Computed values

compound	symmetry	case	functional	remark	result	experiment
Ba3W2N6	I4/mmm	-	DFT-r2SCAN	-	formation energy from the elements -0.96 eV/atom	-
As2CaCu2La	P-3m1, trigonal	-	DFT-HSE06	-	lowest Γ-point phonon frequency excluding acoustic modes (imaginary reported as negative) 90.05 1/cm	-
LiF	Fm-3m	-1.6% biaxial strain in the (110) plane	v2-sregTM	-	calculated minimum direct energy gap 9.537 eV	unstrained LiF (Fm-3m): band gap = 13.6 eV (direct)
AgSe2Y	P212121, orthorhombic	-	DFT-PBEsol	-	lowest Γ-point phonon frequency excluding acoustic modes (imaginary reported as negative) 32.06 1/cm	-
Co4Ni	Immm, orthorhombic	(100) in-plane biaxial strain of +2.4%	DFT-PBEsol	-	average volume per atom 10.8 Å³/atom	-
Co4NiTi	F-43m, cubic	-	rev-vdW-DF2	-	DOS within ~0.2 eV of E_F 1.589 states/eV per atom; spin polarisation in the vicinity of the Fermi level -72.36 %; maximum spin magnetic moment on a single atom 1.364 μB	-
sodium	Im-3m, cubic	(111) in-plane biaxial strain of -1.5%	HISS	doubtful: the k-mesh, or the interpolation on it, may be too coarse	average volume per atom 37.7 Å³/atom	unstrained Na (Im-3m): volume = 39.49 Å³/atom (293 K, diffraction)
ordered Ti0.5Zr1.5Ga	Fmm2, orthorhombic	lattice fixed to that of HfZr3Ga2	SCAN	-	DOS within ~0.2 eV of E_F 1.069 states/eV per atom	-
BaCa2Sn2Sr	Pmn21, orthorhombic	-	PET-MAD-S 1.6 (machine-learned potential)	-	VRH shear modulus G 17.96 GPa; isotropic Young's modulus in the Voigt–Reuss–Hill (VRH) scheme 45.01 GPa; max. Γ phonon freq. (computed cell) 180.2 1/cm; ΔH_mix relative to BaCaSn (Pnma) and SrCaSn (Pnma) 3.776 meV per atom; Poisson's ratio (Hill) 0.253; polycrystalline longitudinal sound velocity 3.635 km/s	-
CoRuW	Imm2, orthorhombic	-	DFT-PBEsol	-	average volume per atom 13.1 Å³/atom	-
La2Rh	R-3m	-0.8% biaxial strain in the (0001) plane	DFT-PBEsol	doubtful: it relaxed to a cell whose proportions differ from the given one's by over 8%	lowest Γ-point phonon frequency excluding acoustic modes (imaginary reported as negative) 72.39 1/cm	-
AlAs3GaIn	P3m1, trigonal	-	PET-MAD-S 1.6+D3(BJ) (machine-learned potential)	-	c44 30.60 GPa; Poisson's ratio (Hill) 0.270; Vickers hardness H_V from an empirical formula 5.208 GPa; polycrystalline longitudinal sound velocity 4.695 km/s; speed of sound (shear waves, polycrystal) 2.635 km/s; Debye temperature derived from elastic moduli 301.4 K	-
Al3BGaP5	R3m, rhombohedral	(0001) in-plane biaxial strain of +1%	DFT-r2SCAN	doubtful	low-frequency dielectric constant 10.4	-
As2Ti6Zn	P-62m, hexagonal	-	DFT-r2SCAN	-	formation energy from the elements -0.67 eV/atom	-
Zn3Pt6CoNi2	C2/m	on the lattice of Mg3Pt6CoNi2	PBEsol+SOC	-	magnetic moment 0.31 Bohr magnetons per atom	-
Ru2WZn	Fm-3m, cubic	under 2.5 GPa	DFT-r2SCAN	-	average volume per atom 13.9 Å³/atom	-
AuCuPt2	I4/mmm, tetragonal	-	optB86b-vdW	-	DOS within ~0.2 eV of E_F 0.880 states/eV per atom; Fermi-surface average of v_F 3.750 10⁵ m/s	-
CrB-type yttrium monosilicide	Cmcm, orthorhombic	(100) in-plane biaxial strain of -1.5%	DFT-PBEsol	without LO-TO splitting	highest phonon wavenumber at q = 0 (without LO–TO splitting) 369 1/cm	-
Mg2GeSiSb4	I-4	-	evGW@r2SCAN	-	calculated minimum direct energy gap 1.584 eV	-
Mg4ZnS2Se3	Imm2	+1.5% biaxial strain in the (001) plane	DFT-r2SCAN	-	low-frequency dielectric constant 7.1	-
Co2LiSi	Fm-3m, cubic	-	DFT-PBEsol	without LO-TO splitting	highest phonon wavenumber at q = 0 (without LO–TO splitting) 554 1/cm	-
NiPtRuSi3	R3m, rhombohedral	-	PET-OMat-S (machine-learned potential)	-	average volume per atom 15.0 Å³/atom	-
AlCaDyIr2	C2, monoclinic	-	HSE12s	-	DOS within ~0.4 eV of E_F 0.367 states/eV per atom; spin polarisation in the vicinity of the Fermi level -2.05 %; maximum spin magnetic moment on a single atom 5.081 μB	-
RhTi4	R-3m, rhombohedral	-	PBEsol+DMFT	-	highest long-lived on-site d-electron moment in the paramagnetic (PM) phase 0.169 μB; highest instantaneous on-site magnetic moment of the d electrons 1.677 μB; effective mass enhancement 1.204	-